Simulation summary

* cubic BP: DFT (PBEsol) volume 12 Å³ per atom [observed: volume 11.77 Å³/atom (diffraction)]
* YAuPb (F-43m): PET-OMAD-S (machine-learned potential) shear modulus (VRH average) 33.48 GPa, polycrystalline Young's modulus (Hill) 87.40 GPa, elastic stiffness c11 110.2 GPa, elastic stiffness c12 57.20 GPa, elastic stiffness c44 39.15 GPa, VRH Poisson's ratio 0.305
* AlB2-type ZrB2 (P6/mmm), -0.8% biaxial strain in the (11-20) plane: DFT (PBE) D(E) averaged from about 0.2 eV below to about 0.2 eV above EF 0.104 states/eV per atom, total energy per atom referenced to zero strain 2.757 meV atom⁻¹, direction-averaged in-plane stress σip (positive for tension) -4.905 GPa
* rhombohedral Bi, external pressure of 4 GPa: DFT-LDA (remark: doubtful) D(E) averaged from about 0.2 eV below to about 0.2 eV above EF 0.052 states/eV per atom
* TiMoN2 (P-6m2, #187): DFT (PBEsol) elastic stiffness c13 193.7 GPa, elastic stiffness c33 593.6 GPa, elastic stiffness c44 151.7 GPa, orientationally averaged unscreened plasma frequency 3.855 eV, ħω_p,ab 4.144 eV, Drude plasma energy ħω_p along the c axis 3.201 eV
* SrCd4 (I4/mmm): r2SCAN meta-GGA volume 27 Å³ per atom
* WSi (Pm-3m, #221): PET-OMAD-S (machine-learned potential) volume 14 Å³ per atom
* ZnSiO3 (R-3c, #167): MACE-MPA-0 (machine-learned potential) volume 11 Å³ per atom [observed: ZnSiO3 (C2/c): volume 11.05 Å³/atom (diffraction)]